Computed values

SrHg intermetallic (Pm-3m) | PET-OMAD-S (machine-learned potential) | bulk elastic modulus 31 GPa
AgAl2S3I (Cm) | GGA-PBEsol (remark: without LO-TO splitting) | ω_max(Γ) 454 1/cm
calcium ruthenium arsenide (CaRu2As2) (I4/mmm) | DFT-LDA (remark: doubtful: it includes the strain energy of another functional's geometry) | heat of formation -0.65 eV per atom
Ta2Nb2Co4SiGe3 (I-42m) | GGA-PBEsol | bulk elastic modulus 205 GPa
Ti3MoCuNi intermetallic (I4/mmm), -1% biaxial strain in the (110) plane | r²SCAN | calculated VBM–CBM gap 0.00 eV
indium gallium nitride (InGa3N4) (R3m) | GGA-PBEsol | lowest Γ-point phonon frequency excluding acoustic modes (imaginary reported as negative) 73.90 1/cm | average lattice thermal conductivity at room temperature 71.73 W/mK | κL perpendicular to c at room temperature 86.99 W/mK | isotopically pure lattice thermal conductivity κ_pure at room temperature, averaged over x, y and z 81.21 W/mK; vs measured: In0.25Ga0.75N (alloy, P63mc): thermal conductivity 2.8 W/(m K) (film, 608 nm, 295 K, time-domain thermoreflectance)
copper nickel tin antimonide (Cu4Ni2Sn3Sb3) (R32), +2% biaxial strain in the (11-20) plane | HISS | cell volume per atom 18.3 Å³ per atom
KRb2BP2 (I4/mmm) | PET-OMat-S (machine-learned potential) (remark: without LO-TO splitting) | ω_max(Γ) 1097 1/cm